Task: estimate the TM result for Se substituting for C in Zr3AlC2 MAX phase (P63/mmc) (1 in 12).
Answer: electronic density of states near the Fermi level (within about 0.4 eV) 0.315 states/eV per atom

Task: estimate the r2SCAN result for V4MoIr5 (P4/mmm).
Answer: formation energy per atom -0.5 eV per atom

Task: estimate the r²SCAN+SOC result for Mg substituting for Ti in Ti3AuC (Pm-3m) (1 in 21).
Answer: electronic density of states near the Fermi level (within about 0.4 eV) 0.541 states/eV per atom

Task: estimate the r2SCAN result for an Ag-for-Au substitution (AgAu) in Sr3Au2 (R-3, #148) (1 in 12).
Answer: energy of substitution 1.2 eV

Task: estimate the PBEsol result for the (1 1 0) face of Zr3ZnO (Cmcm, #63) (6.5 Å film).
Answer: electronic density of states near the Fermi level (within about 0.2 eV) 1.096 states/eV per atom

Q: What does PBEsol give for Cs substituting for Ba in Ba2Zn6Sn3 (P31m) (1 in 6)?
A: The energy of substitution is 1.9 eV.

Task: estimate the PBEsol result for a neutral Ag-on-P antisite (site 1 of 3) in Sr2AgCu3P4 (P-4m2) (30-atom cell).
Answer: electronic density of states near the Fermi level (within about 0.4 eV) 0.301 states/eV per atom

Task: estimate the SevenNet-0 (machine-learned potential) result for Br substituting for F in RhF3 (Fd-3m) (1 in 24).
Answer: energy of substitution 1.3 eV

Q: What does PET-MAD-S 1.6 (machine-learned potential) give for CdHgZn2Se4 (Pm)?
A: The formation energy per atom is -0.7 eV per atom.

Q: What does HSE06 give for a La-for-U substitution (LaU) in AlB2-type uranium diboride (1 in 12)?
A: The electronic density of states near the Fermi level (within about 0.4 eV) is 0.504 states/eV per atom.

Q: What does vdW-DF3-opt1 give for neutral antisite Sn on the Ti sublattice (SnTi) in Zr3TiC2Sn2 (P3m1, #156) (32-atom cell)?
A: The electronic density of states near the Fermi level (within about 0.4 eV) is 0.429 states/eV per atom.

Q: What does HISS give for the (10-10) face of Cd2ZnSe3 (P31m, #157) (6.3 Å film)?
A: The computed bandgap is 3.2 eV.
Measurements on bulk Cd2ZnSe3 (alloy, P63mc) find a band gap of 1.99 eV (295 K, photoluminescence).

Q: What does HISS give for Ga4Al2AsSb5 (P1, #1)?
A: The computed widest DOS gap near the Fermi level EF is 1.482 eV and the computed E_LUMO − E_HOMO is 1.482 eV.

Task: estimate the r2SCAN result for InAl3O6 (Cm, #8).
Answer: V/N 10 Å^3/atom

Task: estimate the HSE06 result for Si substituting for O in SrRu2O6 (P-31m) (16.7% Si).
Answer: computed E_LUMO − E_HOMO 0.000 eV

Q: What does HSE06 give for Nb2GaN (P63/mmc, #194) (remark: doubtful: it includes the strain energy of another functional's geometry)?
A: The formation energy per atom is -0.8 eV per atom.

Task: estimate the r2SCAN result for the (110) surface of Cd3HgSe4 (Pmn21) (11.3 Å film).
Answer: surface formation energy 0.3 J m⁻²

Task: estimate the PBEsol result for a neutral In monovacancy (VIn) (site 2 of 4) in Au5Ag3In6Sn2 (Pmm2, #25) (32-atom cell, from the pure elements).
Answer: defect formation enthalpy ΔHf 1.1 eV

Task: estimate the r2SCAN result for In5P3Sb2 (Imm2, #44).
Answer: a 4.353 Å, length of lattice vector b 21.88 Å, unit cell dimension c 6.131 Å, crystal density 5.180 g/cm³, average nearest-neighbor distance 2.608 Å and avg. distance from In to its 4 NNs 2.672 Å

Task: estimate the r²SCAN+rVV10 result for YMn3Al3GaO12 (R-3, #148) (remark: not the ground state).
Answer: V/N 9 Å^3/atom

Task: estimate the MS-B86bl result for a neutral Na monovacancy (VNa) in NaMoCl6 (R-3, #148) (32-atom cell, from the pure elements) (remark: doubtful: it includes the strain energy of another functional's geometry).
Answer: defect formation enthalpy ΔHf 3.0 eV

Task: estimate the HSE12 result for a (100) slab of TaRu2Ge (about 8 Å thick (on the ordered crystal's own axes), with Cu for the outermost Ru).
Answer: computed bandgap 0.0 eV

Task: estimate the r²SCAN+rVV10 result for In substituting for Ga in Mn2Ir2Co2GaSi (P-4m2) (1 in 4).
Answer: electronic density of states near the Fermi level (within about 0.4 eV) 0.382 states/eV per atom, spin polarization near the Fermi level 54.93 %, total spin moment ms of the cell 36.57 μ_B and maximum local spin moment 3.560 μ_B

Q: What does r2SCAN give for TaMn2B4 (Immm, #71)?
A: The electronic density of states near the Fermi level (within about 0.4 eV) is 0.251 states/eV per atom, the spin polarization near the Fermi level is -17.19 % and the maximum local spin moment is 2.443 μ_B.

Q: What does r2SCAN give for CoPt3Ni2Al6 (C2/m, #12)?
A: The total spin moment ms of the cell is 3.097 μ_B and the maximum local spin moment is 1.460 μ_B.

Task: estimate the r2SCAN result for the (10-10) face of Zr3FeAl3Si2 (P-62m, #189) (22.8 Å film).
Answer: electronic density of states near the Fermi level (within about 0.2 eV) 0.497 states/eV per atom

Q: What does PET-OMat-S (machine-learned potential) give for a Sc-for-Zr substitution (ScZr) (site 1 of 2) in Zr4C2SbS (P-6m2, #187) (1 in 16)?
A: The energy of substitution is 0.0 eV.

Q: What does PBEsol give for the (1 0 0) face of MgMnGe (P4/nmm, #129) (3.8 Å film)?
A: The surface formation energy is 1.4 J m⁻².

Task: estimate the LDA result for neutral interstitial Ne (Ne_i) in BaOsTeO6 (P312, #149) (27-atom cell).
Answer: total spin moment ms of the cell 6 μ_B and maximum local spin moment 1.369 μ_B

Q: What does PET-OMat-S (machine-learned potential) give for Au2Ag12In5 (C2/m, #12)?
A: The lowest zone-centre optic mode frequency (negative when imaginary) is 23.74 cm-1.

Q: What does r2SCAN give for Sr4CaS5 (I4/mmm, #139)?
A: The formation energy per atom is -2.5 eV per atom.

Q: What does vdW-DF3-opt1 give for Hf2TiGe2 (P4/mbm, #127)?
A: The electronic density of states near the Fermi level (within about 0.4 eV) is 0.788 states/eV per atom.